DFT results

According to r2SCAN, Cu2ZnGeS2Se2 in Fmm2 has a cell parameter a of 7.619 Å, a b of 7.724 Å and a unit-cell edge length c of 10.92 Å.
At the r2SCAN level, a nitrogen substitutional on carbon (N_C) (site 1 of 3) in rhombohedral Zr4NbC5 in No. 166 (5% N doping) shows a cell parameter a of 3.292 Å, a unit-cell edge length c of 40.35 Å, an average distance from the impurity site to the 6 nearest atoms of 2.344 Å and a volumetric strain based on volume per atom of -0.369 %.
According to r2SCAN, a gold substitutional on tin (Au_Sn) in L12 Pd3Sn (6.25% Au doping) has a cell parameter a of 4.000 Å and a volumetric strain based on volume per atom of -0.092 %.
According to r2SCAN, a chromium substitutional on titanium (Cr_Ti) in NiAs-type TiSe (1 out of 18) (remark: doubtful: the cells may be in different spin or electronic states, so their differences needn't come from the stated change) has a cell parameter a of 3.559 Å, a unit-cell edge length c of 6.579 Å, an average distance from the impurity site to the 6 nearest atoms of 2.653 Å and a volumetric strain based on volume per atom of 5.162 %.
According to r2SCAN, a tellurium substitutional on sulfur (Te_S) (site 2 of 2) in monoclinic ordered SnS1.5Se0.5 in No. 5 (1 out of 18) has a cell parameter a of 11.73 Å, a b of 5.945 Å, a unit-cell edge length c of 6.072 Å, an average distance from the impurity site to the 2 nearest atoms of 2.729 Å and a volumetric strain based on volume per atom of 1.950 %.
According to PBEsol, Al substituting for Si (site 2 of 2) in Mg2Si in P-62m (1 in 18) has a cell parameter a of 7.077 Å, a unit-cell edge length c of 4.037 Å, an average distance from the impurity site to the 9 nearest atoms of 2.947 Å and a volumetric strain based on volume per atom of 0.628 %.
At the HSE06 level, an indium substitutional on germanium (In_Ge) in monoclinic Ga2Ge2O7 in No. 14 (1 out of 8) shows a cell parameter a of 5.037 Å, a b of 9.878 Å, a unit-cell edge length c of 5.592 Å, an average distance from the impurity site to the 4 nearest atoms of 2.032 Å and a volumetric strain based on volume per atom of 2.136 %.
According to r2SCAN, Bi substituting for Te (next to 1 Ag and 3 Mn) in NaAgMnTe2 in P3m1 (1 in 12) (remark: not the ground state) has a cell parameter a of 4.548 Å, a unit-cell edge length c of 7.759 Å, an average distance from the impurity site to the 4 nearest atoms of 2.863 Å and a volumetric strain based on volume per atom of 0.009 %.
At the r2SCAN level, a carbon substitutional on nitrogen (C_N) (site 1 of 2) in tetragonal Sc10Ge4N3 in No. 139 (1 out of 6) shows a cell parameter a of 4.326 Å, a unit-cell edge length c of 31.55 Å, an average distance from the impurity site to the 6 nearest atoms of 2.183 Å and a volumetric strain based on volume per atom of 0.860 %.
At the r2SCAN level, tetragonal ReSTe in No. 119 shows a cell parameter a of 7.167 Å and a unit-cell edge length c of 10.13 Å.
At the PBEsol level, Pb2Sn2SSe3 in P4mm shows a cell parameter a of 4.221 Å, a unit-cell edge length c of 12.00 Å, a mass per unit volume of 7.153 g/cm^3, an average nearest-neighbour interatomic distance of 2.929 Å and a shortest interatomic distance of 2.817 Å.
At the r2SCAN level, orthorhombic RhPtPdSn in No. 47 shows a cell parameter a of 3.917 Å, a b of 3.963 Å and a unit-cell edge length c of 4.065 Å.
According to r2SCAN, orthorhombic Sr2Au3Bi in No. 69 has a cell parameter a of 8.230 Å, a b of 9.703 Å and a unit-cell edge length c of 16.71 Å.
According to r2SCAN, monoclinic CoPdNi4B2 in No. 6 has a cell parameter a of 2.864 Å, a b of 6.687 Å, a unit-cell edge length c of 4.334 Å, a mass per unit volume of 8.942 g/cm^3, an average nearest-neighbour interatomic distance of 2.060 Å and an average distance d_avg from Co to the 13 nearest atoms of 2.501 Å.
According to r2SCAN, Hf substituting for Ta (4-fold site) in Ta5B2Ge in Fmmm (1 in 20) has a cell parameter a of 8.858 Å, a b of 8.860 Å, a unit-cell edge length c of 11.62 Å, an average distance from the impurity site to the 4 nearest atoms of 2.511 Å and a volumetric strain based on volume per atom of 0.575 %.
At the r2SCAN level, Ta7WC4 in Pm shows a cell parameter a of 5.374 Å, a b of 3.105 Å and a unit-cell edge length c of 9.794 Å.
According to r2SCAN, a nickel substitutional on iron (Ni_Fe) (next to 4 Al and 8 Fe) in tetragonal ordered Fe3Ga0.5Al0.5 in No. 123 (4.17% Ni doping) has a cell parameter a of 3.601 Å, a unit-cell edge length c of 7.439 Å, an average distance from the impurity site to the 12 nearest atoms of 2.559 Å and a volumetric strain based on volume per atom of -0.188 %.
According to r2SCAN, a molybdenum substitutional on tantalum (Mo_Ta) in cubic K2TaRuO6 in No. 225 (1 out of 4) (remark: not the ground state) has a cell parameter a of 7.862 Å, an average distance from the impurity site to the 6 nearest atoms of 1.936 Å and a volumetric strain based on volume per atom of -0.980 %.
At the HSE06 level, rhombohedral ordered In0.5Ga0.5P in No. 166 shows a cell parameter a of 4.001 Å, a unit-cell edge length c of 40.13 Å, a mass per unit volume of 4.413 g/cm^3, an average nearest-neighbour interatomic distance of 2.343 Å and a shortest interatomic distance of 2.185 Å.
According to r2SCAN+D3(BJ), orthorhombic W2MoVS8 in No. 44 has a cell parameter a of 3.169 Å, a b of 24.33 Å and a unit-cell edge length c of 5.496 Å.
At the r2SCAN+rVV10 level, an iron substitutional on silicon (Fe_Si) in orthorhombic CuSiO3 in No. 51 (1 out of 6) (remark: not the ground state) shows a cell parameter a of 8.344 Å, a b of 2.859 Å, a unit-cell edge length c of 4.676 Å, an average distance from the impurity site to the 4 nearest atoms of 1.863 Å and a volumetric strain based on volume per atom of -0.406 %.
According to HSE06, a phosphorus substitutional on oxygen (P_O) (4-fold site) in monoclinic Ba2BiTaO6 (1 out of 18) has a cell parameter a of 10.78 Å, a b of 6.187 Å, a unit-cell edge length c of 6.143 Å, an average distance from the dopant site to its nearest neighbor of 2.628 Å and a volumetric strain based on volume per atom of 7.674 %.
According to HSE06, a ruthenium substitutional on aluminum (Ru_Al) in β-Al2TiO5 in No. 63 (1 out of 12) has a cell parameter a of 3.620 Å, a b of 9.383 Å, a unit-cell edge length c of 9.641 Å, an average distance from the impurity site to the 6 nearest atoms of 2.027 Å and a volumetric strain based on volume per atom of 1.329 %.
According to PBEsol, a tin substitutional on bismuth (Sn_Bi) in monoclinic GdBiO4 in No. 15 (1 out of 4) has a cell parameter a of 7.201 Å, a b of 11.08 Å, a unit-cell edge length c of 5.245 Å, an average distance from the impurity site to the 6 nearest atoms of 2.121 Å and a volumetric strain based on volume per atom of -1.268 %.
According to r2SCAN, a hafnium substitutional on tantalum (Hf_Ta) in cubic ScTaFe4 in No. 216 (1 out of 4) has a cell parameter a of 6.965 Å, an average distance from the impurity site to the 16 nearest atoms of 2.935 Å and a volumetric strain based on volume per atom of 1.069 %.
At the r2SCAN level, Pb substituting for Tl in Tl2TcF6 in P-3m1 (1 in 6) shows a cell parameter a of 5.938 Å, a unit-cell edge length c of 4.677 Å and an average distance from the impurity site to the 12 nearest atoms of 2.840 Å.
At the r2SCAN level, a tantalum substitutional on hafnium (Ta_Hf) in monoclinic CaY2HfAs4 in No. 10 (1 out of 4) shows a cell parameter a of 6.946 Å, a b of 4.031 Å, a unit-cell edge length c of 7.040 Å, an average distance from the impurity site to the 6 nearest atoms of 2.711 Å and a volumetric strain based on volume per atom of -0.959 %.
According to r2SCAN, Br substituting for O (site 2 of 6) in Sc3ZrO6 in P21/m (1 in 24) has a cell parameter a of 8.764 Å, a b of 3.193 Å, a unit-cell edge length c of 8.690 Å, an average distance from the impurity site to the 4 nearest atoms of 2.554 Å and a volumetric strain based on volume per atom of 4.853 %.
According to r2SCAN, orthorhombic ordered Zr1.5Ti1.5Au in No. 25 has a cell parameter a of 5.306 Å, a b of 5.338 Å and a unit-cell edge length c of 5.292 Å.
At the PBEsol level, cubic Laves phase GdNi2 shows a cell parameter a of 7.077 Å. Measurements on GdNi2 (Fd-3m) find a = 7.206 Å.
At the r2SCAN level, Ni5Al in P-62m shows a cell parameter a of 4.313 Å, a unit-cell edge length c of 4.035 Å, a mass per unit volume of 8.187 g/cm^3, an average nearest-neighbour interatomic distance of 2.465 Å and a shortest interatomic distance of 2.455 Å.
At the r2SCAN level, monoclinic Sc2Mn2Ga2C in No. 12 shows a cell parameter a of 10.40 Å, a b of 3.302 Å, a unit-cell edge length c of 7.005 Å, a mass per unit volume of 5.797 g/cm^3, an average nearest-neighbour interatomic distance of 2.139 Å and a conventional unit cell angle β of 123.3 degrees.